First-principles data

We ran AM05 on Sr substituting for Cs in Cs2KNiF6 [Fm-3m] (site fraction 1/8) and found that its near-Fermi-level density of states (DOS, window half-width ≈ 0.4 eV) is 0.410 states/eV per atom, its spin polarisation of the electronic states near the Fermi level is -16.02 %, its total magnetic moment per cell is 6.915 μ_B and its highest spin magnetic moment among all atomic sites is 1.877 μ_B.

When a neutral vacancy on the Sc sublattice in Sc6In2N [Fm-3m] (36-atom simulation cell) is calculated with r²SCAN, the near-Fermi-level density of states (DOS, window half-width ≈ 0.4 eV) is 0.851 states/eV per atom.

When a neutral vacancy on the Cd sublattice (site 2 of 2) in ordered Cd0.8Hg0.2Te [I-4m2] (30 atoms per supercell, pure elements as reference) is calculated with r²SCAN, the formation energy is 2.9 eV.

We ran r²SCAN on P substituting for Se (3-fold site) in LaRh6Se8 [R-3] (site fraction 1/16) and found that its near-Fermi-level density of states (DOS, window half-width ≈ 0.4 eV) is 0.430 states/eV per atom.

We ran DD-RSH-CAM on Ni substituting for Fe in FeSO4F [C2/c] (site fraction 1/4) (remark: not the ground state) and found that its calculated largest spacing between adjacent energy levels near the Fermi level is 3.612 eV, its calculated electronic gap between occupied and empty levels is 2.584 eV, its total magnetic moment per cell is 16 μ_B and its highest spin magnetic moment among all atomic sites is 4.451 μ_B.

When Cs5CuSb2(11-20) surface [R-3m] (film thickness 15.9 Å) is calculated with HSE, the average nearest-neighbor distance ⟨dNN⟩ is 3.287 angstrom, the extent of the slab's atomic coordinates along the surface normal is 14.07 angstrom and the shortest interatomic distance is 2.513 angstrom.

We ran GGA-PBEsol on InSbSe2 [R-3m] and found that its lattice parameter along the a axis is 4.163 angstrom, its lattice parameter c is 20.85 angstrom, its ρ is 6.279 g/cm^3, its average nearest-neighbor distance ⟨dNN⟩ is 2.937 angstrom and its shortest interatomic distance is 2.908 angstrom.

When Cu4InSn2Bi [Pmm2] is calculated with r²SCAN+SOC (remark: doubtful: it includes the strain energy of another functional's geometry), the ΔE_mix vs. Pmm2 Cu4Sn3Bi and Pmm2 Cu4In3Bi is -11.14 meV atom⁻¹.

As measured, bulk SiO2 (P42/mnm) has an optical gap of 8.75 eV (single crystal, 290 K, optical absorption threshold). When a (100)-oriented surface of stishovite (SiO2) [P4_2/mnm] (film thickness 8.4 Å) is calculated with revTPSS, the calculated E_gap is 5.0 eV.

We ran LDA+U on a neutral F vacancy in NiRhF6 [P312] (24-atom cell) and found that its total magnetic moment per cell is 7.991 μ_B and its highest spin magnetic moment among all atomic sites is 1.743 μ_B.

We ran SCAN+rVV10 on a neutral vacancy on the Cs sublattice in CsPO3 [Pnma] (40-atom simulation cell) and found that its calculated largest spacing between adjacent energy levels near the Fermi level is 5.506 eV and its calculated electronic gap between occupied and empty levels is 0.000 eV.

When Mn substituting for Mg in MgYPd [P-62m] (site fraction 1/9) is calculated with r²SCAN, the near-Fermi-level density of states (DOS, window half-width ≈ 0.4 eV) is 0.724 states/eV per atom, the spin polarisation of the electronic states near the Fermi level is -2.93 %, the total magnetic moment per cell is 4.331 μ_B and the highest spin magnetic moment among all atomic sites is 4.305 μ_B.

When CaNi2Ga2(100) surface [P4/nmm] (film thickness 4.1 Å) is calculated with HSE (remark: doubtful), the E_vac − EF is 2.7 eV.

When the (010) surface of Ba2CaAg2S4 [C2/m] (6.1 Å film) is calculated with HSE, the average nearest-neighbor distance ⟨dNN⟩ is 2.577 angstrom, the extent of the slab's atomic coordinates along the surface normal is 5.027 angstrom and the shortest interatomic distance is 2.326 angstrom.

When As substituting for Sn in La5Sn2O12 [C2/m] (site fraction 1/4) is calculated with PET-MAD-S 1.6 (machine-learned potential), the ΔE_sub is -0.2 eV.

When Ti2RuNi2Al5(101) surface [P4/mmm] (film thickness 8.6 Å) is calculated with r²SCAN+rVV10 (remark: doubtful: it includes the strain energy of another functional's geometry), the specific surface energy is 2.6 J m⁻².

When TiTa2NbCo8 [Pmm2] is calculated with r²SCAN, the near-Fermi-level density of states (DOS, window half-width ≈ 0.4 eV) is 1.073 states/eV per atom, the spin polarisation of the electronic states near the Fermi level is 1.14 % and the highest spin magnetic moment among all atomic sites is 1.560 μ_B.

We ran GGA-PBEsol on Sn substituting for Ga (site 2 of 3) in Mg2CuGa8 [Cmmm] (1 in 24) and found that its ΔE_sub is 0.2 eV.

When a sheet of In5Ga3Te4Se4 [Cm] (1 layer) is calculated with r²SCAN+D3(BJ), the average nearest-neighbor distance ⟨dNN⟩ is 2.629 angstrom, the thickness between the outermost atoms is 3.893 angstrom, the lattice parameter along the a axis is 4.089 angstrom and the unit-cell edge length b is 21.42 angstrom.

When a neutral Al self-interstitial in Mg14CuAl [P-6m2] (48-atom simulation cell) is calculated with HSE, the near-Fermi-level density of states (DOS, window half-width ≈ 0.4 eV) is 0.325 states/eV per atom.

When L12 AgCu3 [Pm-3m] is calculated with LDA (remark: doubtful), the mean carrier speed at the Fermi energy is 8.499 10⁵ m/s.

We ran r²SCAN on ZrTaW4 [P6_3mc] and found that its formation energy per atom is 0.0 eV atom⁻¹.

When N substituting for O in Li8PtO6 [R-3] (16.7% N-doped) is calculated with WC, the total magnetic moment per cell is 1 μ_B and the highest spin magnetic moment among all atomic sites is 0.616 μ_B.

When In2Au2Sn [P2_1/m] is calculated with HISS+SOC, the calculated E_gap is 0.0 eV.